DFT results

Formula & Space group & Case & Functional & Result & experiment \\
\hline
BaAlSi & No. 187 & - & GGA-PBEsol & density of electronic states g(E) within roughly 0.2 eV on either side of the Fermi level 0.584 states/eV per atom; mean Fermi velocity ⟨v$_{F}$⟩ 4.137 10⁵ m/s; unscreened plasma energy averaged over polarisation directions 3.439 eV; in-plane Drude plasma frequency 3.865 eV; intraband plasma energy for polarisation parallel to the c axis 2.365 eV; orientation-averaged ρλ product 20.26 10⁻¹⁶ Ω m² & - \\
cubic calcium difluoride & - & -1.5% biaxial strain in the (001) plane & GGA-PBEsol & average volume per atom 13.0 Å3/atom & unstrained CaF2 (Fm-3m): volume = 13.59 Å³/atom (diffraction) \\
BaHgO$_{2}$ & No. 166 & - & PET-OMAD-S (machine-learned potential) & bulk modulus B 50 GPa & - \\
LiGa & Fd-3m & - & optB86b-vdW & Hill-averaged shear modulus G$_{H}$ 27.66 GPa; Hill Young's modulus E$_{H}$ 68.55 GPa; single-crystal elastic constant C11 61.73 GPa; single-crystal elastic constant C12 34.76 GPa; single-crystal elastic constant C44 44.57 GPa; Voigt-Reuss-Hill Poisson ratio ν$_{VRH}$ 0.239 & - \\
WSi & No. 187 & - & GGA-PBEsol & Debye temperature from elastic constants 424.9 K & - \\
InGaBP3 & Imm2 & - & PET-OMat-S (machine-learned potential) & Hill-averaged shear modulus G$_{H}$ 49.13 GPa; Hill Young's modulus E$_{H}$ 124.2 GPa; Voigt-Reuss-Hill Poisson ratio ν$_{VRH}$ 0.264; Vickers hardness H$_{V}$ from an empirical formula 7.419 GPa; longitudinal sound speed in the polycrystalline material 6.043 km s⁻¹; aggregate shear-wave velocity V$_{S}$ 3.422 km s⁻¹ & - \\
ZrTaC2 & P4/mmm & - & GGA-PBEsol & ρ 10.47 g cm⁻³; avg. NN distance r$_{NN}$ 2.263 Å; average bond length from Zr to its 6 closest atoms 2.273 Å; average bond length from Ta to its 6 closest atoms 2.273 Å & - \\
MgZnSe2 & P3m1 & - & GGA-PBEsol & single-crystal elastic constant C13 37.24 GPa; single-crystal elastic constant C33 96.50 GPa; single-crystal elastic constant C44 15.25 GPa; Voigt-Reuss-Hill Poisson ratio ν$_{VRH}$ 0.346; longitudinal sound speed in the polycrystalline material 4.354 km s⁻¹; aggregate shear-wave velocity V$_{S}$ 2.113 km s⁻¹ & - \\